r2SCAN predicts that Ca2CoCuN2 in Pmmm has a volume of 15 Å³/atom.

SevenNet-l3i5 (machine-learned potential) predicts that Hg2Zn3Se2STe2 in P1, no. 1 (P1 ordering, 59% unlike pairs) has a volume of 28 Å³/atom.

r2SCAN predicts that Ba4Zr3S10 in I4/mmm, no. 139 has a volume of 27 Å³/atom.

r2SCAN predicts that CsScCuF6 in P312, no. 149 has a volume of 19 Å³/atom.

r2SCAN+D3(BJ) gives 1T-NbS2 in P-3m1 (+2.4% uniaxial strain along [1-100]) a volume of 19 Å³/atom.

PBEsol predicts that NiRhPdGa in F-43m, no. 216 (+2% equibiaxial strain in (001)) has a volume of 13 Å³/atom.

SevenNet-0 (machine-learned potential) gives GeIrF6 in P3, no. 143 a volume of 14 Å³/atom.

r2SCAN predicts that Zr2Ta3NbN2 in P4mm, no. 99 (-1.6% equibiaxial strain in (001)) has a volume of 15 Å³/atom.

HSE06 gives Ta6O in C2/m, no. 12 (pressurized to 6 GPa) a volume of 16 Å³/atom.

PBEsol gives Ba2RuFeO6 in Fm-3m, no. 225 (under uniaxial strain of +1.5% in the [111] direction) a volume of 13 Å³/atom.

PBEsol gives BaNi2Si in Pmmn, no. 59 a volume of 19 Å³/atom.

HSE06 gives RbIrS2 in P63/mmc, no. 194 a volume of 21 Å³/atom.

N12 predicts that MgFeRh4Al2 in P4/mmm, no. 123 has a volume of 13 Å³/atom.

PBEsol predicts that UIrAl in P-62m, no. 189 has a volume of 18 Å³/atom.

PBEsol predicts that Ir2PtNi in Pmm2, no. 25 has a volume of 13 Å³/atom.

r2SCAN gives BaPbAu2As2 in P-3m1 (+1.6% biaxial strain in the (11-20) plane) a volume of 26 Å³/atom.

rMS-RPBEl gives VNbFe4 in F-43m (remark: doubtful) a volume of 13 Å³/atom.

PET-OMat-S (machine-learned potential) predicts that In4Ga2N3As3 in P3m1, no. 156 (+2.25% equibiaxial strain in (0001)) has a volume of 21 Å³/atom.

PBEsol predicts that LaCoPtSi2 in P4/nmm, no. 129 (spin-paired calculation) has a volume of 17 Å³/atom.

PET-OMat-S (machine-learned potential) gives Pb4SnSe3Te2 in R-3m, no. 166 a volume of 32 Å³/atom.

PET-OMAD-S (machine-learned potential) gives In4As3Sb in P-4m2, no. 115 a volume of 30 Å³/atom.

HSE06 predicts that MoNi4 in I4/m, no. 87 has a volume of 11 Å³/atom. Experimentally, it has a volume of 11.66 Å³/atom (diffraction).

r2SCAN gives Ni2InBi3 in Amm2, no. 38 a volume of 23 Å³/atom.

SOGGA predicts that AuCd2InSe4 in Cm has a volume of 27 Å³/atom.